Simulation summary

With r2SCAN+rVV10, we obtain for Mg3SbAs (space group C2/m) an E_form of -0.58 eV atom⁻¹.

Calculations on calcium thorium bromide (Ca2ThBr6) (space group P3m1) with rev-vdW-DF2 yield an E_form of -1.86 eV atom⁻¹.

With r2SCAN meta-GGA, we obtain for zirconium oxide (Zr8O) (space group Fm-3m) an E_form of -0.61 eV atom⁻¹.

Calculations on BaMgAsH (space group Pmn21) with r2SCAN meta-GGA yield an E_form of -0.99 eV atom⁻¹.

With r2SCAN meta-GGA, we obtain for potassium lanthanum neptunium oxide (K2LaNpO6) (space group I4/m) an E_form of -2.83 eV atom⁻¹.

Calculations on rock-salt InP (space group Fm-3m) with r2SCAN meta-GGA yield an E_form of -0.10 eV atom⁻¹. When InP (F-43m) is measured, the formation enthalpy is -75 kJ/mol (298 K, thermochemical tables).

Calculations on potassium palladium bromide (K2PdBr4) (space group I4/mmm) with r2SCAN+rVV10 yield an E_form of -1.29 eV atom⁻¹. Experiment gives K2PdBr4 (P4/mmm) a formation enthalpy of -938.1 kJ/mol (298.15 K, National Bureau of Standards selected thermochemical value).

Calculations on NO2Br (space group Pnma) with r2SCAN+rVV10 yield an E_form of -0.10 eV atom⁻¹.

With HSEsol, we obtain for silver tin telluride (Ag2SnTe2) (space group P-3m1) an E_form of -0.18 eV atom⁻¹.

Calculations on Mg2Ni3Sn (space group P63/mmc) with r2SCAN meta-GGA yield an E_form of -0.22 eV atom⁻¹.

With r2SCAN meta-GGA, we obtain for Ba2Mn2CuGaP4 (space group P42/nmc) an E_form of -0.88 eV atom⁻¹.

With PBE+U, we obtain for NiFe(PO4)F (space group C2/c) an E_form of -2.17 eV atom⁻¹.

Calculations on iridium sulfide (IrS2) (space group C2/m) with r2SCAN meta-GGA yield an E_form of -0.49 eV atom⁻¹. Experimentally, IrS2 (Pnma) has a formation enthalpy of -33 kcal/mol (298 K).

With r2SCAN meta-GGA, we obtain for Ta4CN3 (space group Pm-3m) an E_form of -0.91 eV atom⁻¹.

With r2SCAN+rVV10, we obtain for platinum telluride (PtTe) (space group R-3m) an E_form of -0.33 eV atom⁻¹.

Calculations on barium calcium arsenide (BaCa2As2) (space group P-3m1) with r2SCAN meta-GGA yield an E_form of -1.42 eV atom⁻¹.